r²SCAN+rVV10 gives ZnGdI5 (C2/m, #12) a calculated density of 5.04 g cm⁻³, a decomposition energy (negative if stable) of 21 meV/atom and a cohesive energy of 3.07 eV per atom.
r2SCAN meta-GGA predicts that Li5Ca2Zr3N7 (R3m) has a calculated density of 4.28 g cm⁻³, a decomposition energy (negative if stable) of 24 meV/atom and a cohesive energy of 4.99 eV per atom.
r2SCAN meta-GGA predicts that lithium zinc silicate (Li2ZnSiO4) (I-4, #82) has a magnetization M of 0.00 μ_B/atom.
r²SCAN+rVV10 predicts that double perovskite YNaCs2Br6 has a ΔHf of -2.11 eV per atom.
r²SCAN+rVV10 predicts that Bi2CaCl2 (P-3m1, #164) has a calculated density of 5.47 g cm⁻³, a decomposition energy (negative if stable) of 64 meV/atom and a cohesive energy of 3.61 eV per atom.
r2SCAN meta-GGA gives Sm2Mg3Cd (R-3m) (remark: 4f moments left out) a magnetization M of 0.00 μ_B/atom.
DFT (PBE) predicts that NiLuGe2 (Immm, #71) has a V/N of 17.3 Å³ per atom. In the lab, it shows a volume of 16.95 Å³/atom (293 K, diffraction).
DFT (PBE) gives CuScGe (P-62m, #189) a ΔHf of -0.66 eV per atom.
r2SCAN meta-GGA predicts that ReCu3Ba4O12 (R-3m, #166) has a calculated density of 6.95 g cm⁻³, a decomposition energy (negative if stable) of 52 meV/atom and a cohesive energy of 5.02 eV per atom.
r2SCAN meta-GGA predicts that Zr3Cd2B4 (P-3m1) has a bulk elastic modulus of 135 GPa.
r²SCAN+rVV10 gives Th8C (Fm-3m) a ΔHf of -0.06 eV per atom.
r2SCAN meta-GGA predicts that W6VBC2 (Cmc2_1, #36) has a bulk elastic modulus of 325 GPa.